DFT results

With GGA-PBE, we obtain for Li9Al4 (space group P-1) an atomic volume of 17 Å3/atom. In the lab, Li9Al4 (C2/m) shows a volume of 17.14 Å³/atom (diffraction). Calculations on a (010)-oriented surface of Al₃PAs₂ (space group No. 44) (18.0 Å thick film) with LAK yield an EA of 4.2 eV. Calculations on a (11-20)-oriented surface of SrBiSbO₆ (space group No. 149) (8.2 Å thick film) with PBE+D3(BJ) (remark: doubtful: it includes the strain energy of another functional's geometry) yield a surface energy γ of 1.3 J/m². With GGA-PBE, we obtain for a (010)-oriented surface of IrPd₂ (space group No. 65) (5.8 Å thick film) a surface energy γ of 2.4 J/m². With GGA-PBE, we obtain for a (010)-oriented surface of CuGaAsCl (space group No. 9) (3.9 Å thick film) an EA of 3.5 eV. With r²SCAN, we obtain for a neutral Al vacancy (site 3 of 3) in IrCoCu2Al4 (space group Cmm2) (32-atom cell) an electronic DOS in a window of about ±0.4 eV centered on the Fermi energy of 0.256 states/eV per atom. With GGA-PBE, we obtain for Cu₂AlInF₈ (space group No. 71) a net magnetic moment μ of 0.0 μB per atom. With r²SCAN, we obtain for CoCu₃ (space group No. 15) a net magnetic moment μ of 0.5 μB per atom. Calculations on ferroelectric LiNbO₃ (space group No. 161) with GGA-PBE yield a lattice constant a of 5.186 Å, a unit-cell parameter c of 14.00 Å, a D_calc of 4.517 g/cm³, an avg. NN distance rNN of 1.924 Å and a Nb–neighbour distance averaged over the 3 closest atoms of 1.885 Å. Experiment gives it a = 5.147, c = 13.856 Å (trigonal R3c, 298 K) and a density of 4.64 g/cm³ (trigonal 3m, single crystal). With PBE+D4, we obtain for a (11-20)-oriented surface of BAlAsBi (space group No. 160) (7.9 Å thick film) an EA of 4.2 eV. Calculations on Bi₂O₂Se (space group No. 139) with GGA-PBEsol yield an atomic volume of 18 Å3/atom. As measured, Bi2O2Se (I4/mmm) has a volume of 18.49 Å³/atom (diffraction). With r²SCAN, we obtain for a (111)-oriented surface of α-AuTi₃ (space group No. 221) (9.3 Å thick film) a calculated bandgap of 0.0 eV. Experimentally, bulk AuTi3 (A15, Pm-3n) has a band gap of 0 eV (a metal, no gap). Calculations on the (11-20) surface of NiCuAl (space group P3m1) (4.0 Å film) with GGA-PBEsol yield an electronic DOS in a window of about ±0.2 eV centered on the Fermi energy of 0.994 states/eV per atom. Calculations on Cd₄SSeTe₂ (space group No. 156) with HSE06 yield a calculated largest gap near EF of 0.900 eV and a calculated electronic gap between occupied and empty levels of 0.900 eV. Calculations on the neutral Cd vacancy (next to 10 Cd and 2 Sn) in Cd₅Sn (space group No. 155) (tin-rich, 24 atoms/cell) with LDA (remark: doubtful: it includes the strain energy of another functional's geometry) yield an energy of formation of 0.4 eV. Calculations on a (11-20)-oriented surface of Y₃C₂Br (space group No. 164) (7.2 Å thick film) with GGA-PBE yield an EA of 2.1 eV.